Within PBE+D3(BJ), a sheet of InAlO3 (indium aluminum oxide) (remark: doubtful) is found to have a valence band maximum below the vacuum level of 7.93 eV. PtAu (space group Cmmm) (1 + 1 superlattice) was studied in DFT (PBEsol), where its average distance from Pt to its 10 nearest neighbors equals 2.778 Å. Within DFT (PBEsol), AlW2 intermetallic (space group Fmmm, no. 69) is found to have an average volume per atom of 15.3 Å3/atom. Within rev-vdW-DF2, NbMoSSeTe2 (space group P3m1, no. 156) (2 + 2 superlattice) is found to have a ρ_calc of 6.745 g/cm3, an average nearest-neighbour interatomic distance of 2.600 Å, a lattice parameter a of 3.455 Å, a lattice parameter c of 26.44 Å, an average distance from Mo to its 6 nearest neighbors of 2.622 Å and an average distance from Nb to its 6 nearest neighbors of 2.663 Å. Within DFT (PBEsol), HgGeN2 (space group P3m1, no. 156) (remark: doubtful) is found to have a mean nearest-neighbour (NN) separation for germanium of 1.759 Å. A sheet of niobium disulfide (two layers, parallel, S over Nb) was studied in PBE+D3(BJ), where its lattice parameter a equals 3.326 Å, its average nearest-neighbour interatomic distance equals 2.468 Å, its distance between the outermost atomic planes equals 9.075 Å and its vertical separation of the two layer centers equals 5.968 Å. A sheet of Bi2S3 (two layers, turned 180°, S over S) was studied in PBE+D3(BJ), where its lattice parameter a equals 3.993 Å, its average nearest-neighbour interatomic distance equals 2.775 Å, its distance between the outermost atomic planes equals 16.78 Å and its vertical separation of the two layer centers equals 10.13 Å. Within DFT (PBEsol), Ca4AsPO (space group P4/mmm, no. 123) (2 + 2 superlattice) is found to have a m_e* of 0.27 m0. Measurements on TiPtGe (F-43m) find a = 5.935 Å (powder, diffraction). Within DFT-LDA, half-Heusler TiPtGe (space group F-43m, no. 216) is found to have a lattice parameter a of 5.883 Å, a ρ_calc of 10.30 g/cm3, an average nearest-neighbour interatomic distance of 2.547 Å and an average distance from Ge to its 4 nearest neighbors of 2.547 Å. A sheet of SnZnTe2 (tin zinc telluride) (two layers, turned 180°, Te over a hollow) was studied in r2SCAN+D3(BJ), where its theoretical direct band gap equals 0.791 eV. Within DFT (PBE), Ta4MoWCo2 intermetallic (space group P4/nmm, no. 129) (2 + 2 superlattice) is found to have a N(E) within ~0.4 eV of E_F of 0.686 states/eV per atom, a degree of spin polarisation around E_F of 27.06 % and a maximum atom-resolved spin moment of 1.072 Bohr magnetons. A sheet of MoSeTe was studied in PBE+D3(BJ), where its lattice parameter a equals 3.392 Å, its average nearest-neighbour interatomic distance equals 2.600 Å and its distance between the outermost atomic planes equals 3.498 Å. Within DFT (PBE), HgHfO3 (mercury hafnium oxide) (space group R-3c, no. 167) is found to have a theoretical E_g of 1.50 eV. CdHgZn2S4 (cadmium mercury zinc sulfide) (space group P3m1, no. 156) (2 + 2 superlattice) was studied in DFT (PBEsol), where its theoretical E_g equals 0.67 eV. Within DFT-LDA, a sheet of zirconium monochloride (two layers, turned 180°, Cl over Cl) is found to have a bilayer E_bind per unit area of 0.113 J/m². ZrSnS4 (zirconium tin sulfide) (space group C2/m, no. 12) was studied in DFT-LDA (remark: doubtful: it includes the strain energy of another functional's geometry), where its formation enthalpy equals -1.03 eV atom⁻¹. Within PET-OMat-S+D3(BJ) (machine-learned potential), a sheet of Cd2AsI (two layers, turned 180°, I over a hollow) is found to have a bilayer E_bind per unit area of 0.272 J/m². Within DFT (PBEsol), Co6NiPd (space group Pmn21) (2 + 2 superlattice) is found to have an average distance from Ni to its 12 nearest neighbors of 2.472 Å. Within vdW-DF, B2 LiMg (space group Pm-3m) is found to have a formation enthalpy of -0.08 eV atom⁻¹. Within DFT-LDA, ordered In0.5Al0.5Sb (space group R3m, no. 160) is found to have a theoretical E_g of 0.17 eV. Cd3ZnTeSSe2 (space group Pm, no. 6) (1 + 1 superlattice) was studied in DFT (PBE) (remark: doubtful: it includes the strain energy of another functional's geometry), where its formation enthalpy equals -0.57 eV atom⁻¹. Within PET-OMAD-S (machine-learned potential), GaAl2PAs2 (space group Imm2, no. 44) is found to have a formation enthalpy of -0.42 eV atom⁻¹. Within r2SCAN+rVV10, BaSrCa2N2Cl2 (space group R3m, no. 160) (1 + 1 superlattice) is found to have a formation enthalpy of -1.77 eV atom⁻¹. Within DFT-LDA, a sheet of GeSb2Te4 (two layers, parallel, Te over Te) (remark: doubtful) is found to have a workfunction of 4.43 eV. Zr2CN (space group P-6m2, no. 187) was studied in r2SCAN meta-GGA, where its N(E) within ~0.4 eV of E_F equals 0.240 states/eV per atom. A sheet of Sb2SeTe2 (two layers, turned 180°, Se over a deeper Te) was studied in HSE06@PBE (remark: doubtful), where its electron affinity (EA) equals 3.82 eV. Within PBE+D3(BJ), a sheet of tin disulfide (two layers, turned 180°, S over Sn) is found to have a theoretical E_g of 1.46 eV. Within DFT-LDA, a sheet of GeSb2Se4 (two layers, turned 180°, Se over a deeper Se) is found to have a bilayer E_bind per unit area of 0.265 J/m². A sheet of ScBiSe2Te (two layers, parallel, Te over a deeper Se) was studied in PBE+D3(BJ), where its bilayer E_bind per unit area equals 0.381 J/m². CaZrIr4 (space group Pmma) (2 + 2 superlattice) was studied in DFT (PBE), where its N(E) within ~0.4 eV of E_F equals 0.725 states/eV per atom. ScInO3 (scandium indium oxide) (space group P3m1, no. 156) (3 + 3 superlattice) was studied in MACE-MPA-0 (machine-learned potential), where its average volume per atom equals 12.1 Å3/atom. A sheet of molybdenum ditelluride (two layers, parallel, Te over Te) was studied in optB86b-vdW, where its valence band maximum below the vacuum level equals 5.04 eV.